DFT results

crystal & symmetry & case & method & remark & result & experiment \\
\hline
tetragonal ordered Ga0.4Al0.6N & I4/mmm & at a pressure of 2 GPa & PBE0 & - & theoretical smallest direct gap 5.105 eV & Ga0.4Al0.6N (alloy, wurtzite, P63mc): band gap = 4.72 eV (film, 295 K, optical transmission) \\
monoclinic Sb3GaSe2S2Te2 & Cm & - & HSE06+D3(BJ) & - & theoretical smallest direct gap 1.114 eV & - \\
trigonal ordered SnBeS0.5Se1.5 & P3m1 & - & HSE06 & - & theoretical smallest direct gap 0.750 eV & - \\
tetragonal hafnium disulfide & I4/m & at the lattice parameters of TiS2 & HSE06 & - & theoretical smallest direct gap 1.405 eV & - \\
monoclinic CdSn2I6 & C2/m & +0.5% uniaxial strain parallel to [100] & HISS & - & theoretical smallest direct gap 2.772 eV & - \\
orthorhombic RuSbAs & Pmn21 & - & HSE06 & - & theoretical smallest direct gap 1.256 eV; G_Hill 107.9 GPa; VRH Young's modulus 261.9 GPa; Poisson's ratio ν_H in the Hill approximation 0.213; longitudinal sound velocity v_l (polycrystalline) 5.803 km/s; transverse elastic wave velocity in the polycrystal 3.502 km/s & - \\
orthorhombic InGaAlSb3 & Cmc21 & - & PBE0 & - & theoretical smallest direct gap 1.516 eV & - \\
monoclinic LaScTa2O8 & C2 & - & r2SCAN+SOC & - & theoretical smallest direct gap 4.266 eV & - \\
tetragonal magnesium selenate & I-4 & -0.75% (001) biaxial strain & HSE06 & - & theoretical smallest direct gap 6.306 eV & - \\
tetragonal Cs2PbBr2At2 & I4/mmm & at a pressure of 1.5 GPa & HISS & - & theoretical smallest direct gap 2.621 eV & - \\
rhombohedral BaLa2SnO6 & R3 & - & HSE06 & - & theoretical smallest direct gap 5.070 eV & - \\
YTlSTe & R3m & - & rMGGAC & - & theoretical smallest direct gap 2.710 eV & - \\
orthorhombic K2TlCl3 & Immm & +0.5% (100) biaxial strain & TASK & - & theoretical smallest direct gap 5.943 eV & - \\
cubic perovskite barium stannate & - & - & r2SCAN & - & theoretical smallest direct gap 2.040 eV & smallest direct gap = 3.57 eV (cubic perovskite, single crystal, 300 K, STEM-EELS) \\
cubic boron arsenide & - & sheared by +3.38% between the [110] and [001] axes & PBEsol & - & theoretical smallest direct gap 2.812 eV & unstrained BAs (F-43m): smallest direct gap = 4.12 eV (298 K, ellipsometry) \\
rhombohedral ScGaF6 & R-3 & - & RS-DDH+SOC & - & theoretical smallest direct gap 12.35 eV & - \\
trigonal ordered Hf0.2Zr0.8Se2 & P-3m1 & +3% uniaxial strain parallel to [11-20] & PBE0-1/3 & - & theoretical smallest direct gap 2.697 eV & - \\
MgZn2O3 & Immm & - & r2SCAN+D3(BJ) & - & theoretical smallest direct gap 1.352 eV & MgZn2O3 (alloy, P63mc): band gap = 3.99 eV (film, optical transmission) \\
orthorhombic ordered In0.75Ga0.25P0.75As0.25 & Amm2 & +3% (001) biaxial strain & DD-r2SCANH & - & theoretical smallest direct gap 0.978 eV & - \\
tetragonal Cu2CdSiSe4 & I-42m & - & LC-ωPBE & - & theoretical smallest direct gap 6.373 eV; G_Hill 29.64 GPa; VRH Young's modulus 78.54 GPa; elastic stiffness c11 104.0 GPa; elastic stiffness c12 66.10 GPa; elastic stiffness c13 60.68 GPa & - \\
cubic spinel cadmium indate & - & -1% uniaxial strain parallel to [001] & PBE0 & - & theoretical smallest direct gap 3.330 eV; E_strained − E_unstrained 0.408 meV atom⁻¹; uniaxial tensile stress (negative in compression) -0.935 GPa & - \\
S & Cmme & at 8 GPa & TM & - & theoretical smallest direct gap 0.597 eV & - \\
cinnabar (mercury sulfide) & P3221 & sheared by +0.75% between the [0001] and [1-100] axes & HISS & - & theoretical smallest direct gap 3.032 eV & unstrained HgS (P3221): band gap = 2.0 eV \\
tetragonal AuGaSe2 & P-4m2 & - & HISS & - & theoretical smallest direct gap 0.421 eV; reciprocal of the direction-averaged inverse hole effective mass 0.126 m_e & - \\
Sc2GaAlN4 & P4/mmm & - & HLE17 & - & theoretical smallest direct gap 1.129 eV & - \\
Ca4MgTe5 & Immm & +2% biaxial strain in the (001) plane & HSE06 & - & theoretical smallest direct gap 2.465 eV & - \\
γ-silicon nitride & - & sheared by +3.6% between the [001] and [110] axes & HSE06 & - & theoretical smallest direct gap 4.327 eV & unstrained Si3N4 (c (cubic), Fd-3m): band gap = 4.8 eV \\
monoclinic ordered MgSe0.125S0.125Te0.75 & Pm & +2% uniaxial strain parallel to [010] & HSE06 & - & theoretical smallest direct gap 3.254 eV; E_strained − E_unstrained 1.498 meV atom⁻¹; uniaxial tensile stress (negative in compression) 0.766 GPa & - \\
tetragonal PbTiO3 & P4mm & +4.5% shear strain between [110] and [001] & N12-SX & - & theoretical smallest direct gap 4.220 eV & - \\
trigonal InGaAl4N6 & P3m1 & - & r2SCAN0 & - & theoretical smallest direct gap 3.533 eV & - \\
trigonal ordered Mg0.125Cd0.875S0.125Se0.875 & P3m1 & -1.5% (0001) biaxial strain & LDA & - & theoretical smallest direct gap 0.568 eV & - \\
Rb2BiIO6 & Fm-3m & - & r2SCAN & doubtful: two programs disagree under PBEsol & theoretical smallest direct gap 1.945 eV & - \\